First-principles data

Formula & Space group & Case & experimental value & Functional & Calculated largest gap near E$_{F}$ [eV] & Calculated HOMO-LUMO gap [eV] \\
\hline
orthorhombic magnesium germanium nitride & Pna2$_{1}$ & gold on the magnesium site, 1 in 8 & MgGeN2 (Pna21): band gap 4.28 eV (film, optical transmittance) & BEEF-vdW & 1.458 & 0.101 \\